DFT results

[DFT-r2SCAN] TaSbO4F2 in P-3m1, trigonal: volume per atom = 14.8 Å3/atom
[DFT-r2SCAN] zincblende BP in F-43m, cubic: volume per atom = 11.7 Å3/atom; vs experimental value: volume 11.77 Å³/atom (diffraction)